Ca4PtAu in P4/mmm
functional: r²SCAN
total DOS at the Fermi energy calculated with SOC: 0.43 per eV per atom

tetragonal SrRu2GeP in I4mm
functional: r²SCAN
average volume of strontium atoms by Bader partitioning: 17.8 Å³
average volume of ruthenium atoms by Bader partitioning: 18.4 Å³
average volume of germanium atoms by Bader partitioning: 19.1 Å³
average volume of phosphorus atoms by Bader partitioning: 18.4 Å³

orthorhombic FrP in P2_12_12_1
functional: r²SCAN+rVV10
average volume of francium atoms by Bader partitioning: 42.1 Å³
average volume of phosphorus atoms by Bader partitioning: 30.4 Å³

monoclinic Sr3CuAg3 in C2/m
functional: r²SCAN
DOS at E_F: 0.54 per eV per atom

tetragonal ScMg3Pt12 in P4/mmm
functional: r²SCAN
bulk modulus B_0: 209 GPa

Tl3PaI2Cl6 in C2/m
functional: r²SCAN+rVV10
average volume of thallium atoms by Bader partitioning: 34.3 Å³
average volume of protactinium atoms by Bader partitioning: 17.7 Å³
average volume of iodine atoms by Bader partitioning: 53.8 Å³
average volume of chlorine atoms by Bader partitioning: 31.8 Å³

rhombohedral Cu2CrTi3S8 in R-3m
functional: r²SCAN
average volume of copper atoms by Bader partitioning: 13.3 Å³
average volume of chromium atoms by Bader partitioning: 9.7 Å³
average volume of titanium atoms by Bader partitioning: 9.0 Å³
average volume of sulfur atoms by Bader partitioning: 22.9 Å³

Sr2CaRh4Sn3 in P-4m2
functional: r²SCAN
volume per atom: 22.7 Å3/atom

cubic YbPo in Fm-3m
functional: r²SCAN+rVV10
volume per atom: 32.9 Å3/atom
experiment: volume 35.00 Å³/atom (diffraction)

orthorhombic Li2PaO3 in Cmmm
functional: r²SCAN
formation energy: -2.86 eV per atom

Pu2SiO5 in C2/c
functional: r²SCAN+U
average volume of plutonium atoms by Bader partitioning: 19.0 Å³
average volume of silicon atoms by Bader partitioning: 2.8 Å³
average volume of oxygen atoms by Bader partitioning: 15.8 Å³

monoclinic CsThBS4 in P2_1/m
functional: r²SCAN+rVV10
mean atoms-in-molecules (AIM) charge on Cs: 0.83 e
mean atoms-in-molecules (AIM) charge on Th: 2.37 e
mean atoms-in-molecules (AIM) charge on B: 1.56 e
mean atoms-in-molecules (AIM) charge on S: -1.19 e

Cs3SrAs2O6 in P-3m1
functional: r²SCAN
computed band gap of the insulating spin channel: 4.04 eV

monoclinic NaAlTeS in Cc
functional: HSE06
computed minimum vertical gap between the valence and conduction bands: 3.76 eV
computed band gap with SOC: 3.57 eV
computed E_g^dir (with SOC): 3.66 eV

Sr2IrCuAl4 in Amm2
functional: r²SCAN
formation energy: -0.52 eV per atom

trigonal CsKSnF6 in P312
functional: r²SCAN shifted to the HSE06 gap
static refractive index n(0): 1.36
high-frequency dielectric constant: 1.86
real refractive index (589 nm): 1.37
long-wavelength Δn: 0.007
Δn(589 nm): 0.007
Abbe number V_d: 87

Mn2PdPt in I4/mmm
functional: r²SCAN
absolute local spin moment on Mn including SOC: 4.07 μB

orthorhombic Gd2Rh5B4 in Fmmm
functional: r²SCAN
total magnetic moment per atom: 1.33 μ_B/atom

orthorhombic Cs3AgPb4 in Pmmn
functional: r²SCAN
per-atom electron population of the occupied Pb(6p) states: 2.8
band center ε_6p − E_VBM of occupied Pb states: -1.31 eV

tetragonal MgIn9Bi2 in P4/mmm
functional: r²SCAN
per-atom electron population of the occupied Bi(6p) states: 3.0
centroid of the occupied Bi 6p PDOS (E_F = 0): -2.80 eV

triclinic CuS2O7 in P-1
functional: r²SCAN+U
molecular-field ordering temperature: 18 K
Curie-Weiss temperature θ_CW: -11 K
width of the magnon spectrum: 11 meV
maximum spin wave speed c_max: 6.9 km/s
lowest magnon propagation speed: 0.69 km/s

tetragonal Cr3AsN in I4/mcm
functional: r²SCAN
G: 97.0 GPa
elastic modulus (E): 240 GPa
Poisson's ratio: 0.24
D_calc: 6.83 g cm⁻³
inverse volume compressibility: 153 GPa
universal elastic anisotropy (A_U): 0.31

monoclinic Y3Ni2Sn4 in C2/m
functional: r²SCAN
real part of the relative permittivity at 633 nm: 1.1
imaginary dielectric function ε_2(633 nm): 12

RbAg3SeS in C2/m
functional: r²SCAN
electron m* (∥ b): 0.18 m₀
effective electron mass at 14° to the c direction: 0.22 m₀
CB effective mass m_e* at 14° from the a* direction: 0.24 m₀

monoclinic RbCu2ICl2 in P2_1/m
functional: r²SCAN+rVV10
per-atom electron population of the occupied Cl(3p) states: 5.7
band center ε_3p − E_VBM of occupied Cl states: -3.43 eV

monoclinic Na2MnZr2Se6 in C2/m
functional: r²SCAN+rVV10
energy above the ground-state hull: 10 meV/atom
cohesion energy: 4.51 eV per atom
D_calc: 4.70 g cm⁻³

rhombohedral ZnScGaO4 in R3m
functional: r²SCAN
energy above the ground-state hull: 36 meV/atom
cohesion energy: 5.40 eV per atom
D_calc: 5.14 g cm⁻³

monoclinic MgRh3Ir2 in C2/m
functional: r²SCAN
total DOS at the Fermi energy calculated with SOC: 0.94 per eV per atom
E_coh (SOC): 5.20 eV per atom

hexagonal ErHg2 in P6/mmm
functional: r²SCAN
color coordinate L*: 78
CIE 1976 a* coordinate: 2
CIE b*: 7
C*_ab: 7

C11H9ClCuN9 in P21/m
functional: r²SCAN+rVV10
elastic modulus c44: 18.6 GPa
elastic modulus c55: 10.2 GPa
elastic modulus c66: 9.4 GPa
elastic modulus c15: -0.1 GPa
elastic modulus c25: -7.4 GPa
elastic modulus c35: -4.7 GPa

tetragonal ScCoAs2 in P4/nmm
functional: HSE06
computed band-gap energy: 0.00 eV

orthorhombic HfPdAg in Cmcm
functional: r²SCAN
formation energy: -0.49 eV per atom